Calculated properties

At the revPBE level, CaCdSSe (Pmm2) shows a Debye temperature from elastic wave velocities of 163.7 K.
At the rVV10 level, MoAsF (P-6m2) shows a net magnetization of 0.1 μB/atom.
Experiment gives unstrained AlAs (zinc blende, F-43m) a highest zone-centre phonon of 363 cm⁻¹ (Raman). According to SevenNet-l3i5+D3(BJ) (machine-learned potential), wurtzite aluminum arsenide (P6$_3$mc) (-2% biaxial strain parallel to (10-10)) (remark: without LO-TO splitting) has a highest optical phonon frequency at Γ of 374 1/cm.
At the AM05 level, Zr$_4$V$_4$W$_3$Re (C2/m) shows a density of electronic states g(E) within roughly 0.4 eV on either side of the Fermi level of 0.923 states/eV per atom.
At the GFN1-xTB (tight binding) level, MgCdGa$_4$O$_8$ (F-43m) shows a polycrystalline longitudinal sound velocity of 4.899 km/s, a v$_t$ (polycrystal) of 2.361 km/s and a Debye temperature from elastic wave velocities of 349.2 K.
According to PBE+U, NdHoNi2O6 (P4/mmm) has an average volume per atom of 11 Å³ per atom.
At the PET-MAD-S 1.6 (machine-learned potential) level, sodium hexachlorotitanate (Na$_2$TiCl$_6$) (Fm-3m) shows a lowest q = 0 optical phonon frequency ν$_{opt}$ (minus sign if imaginary) of -82.08 1/cm.
At the PBE level, Ti4InAlC2 (P-6m2) shows a lattice parameter a of 3.106 Å, a c of 13.96 Å, a ρ of 5.089 g/cc and an average nearest-neighbour interatomic distance of 2.328 Å.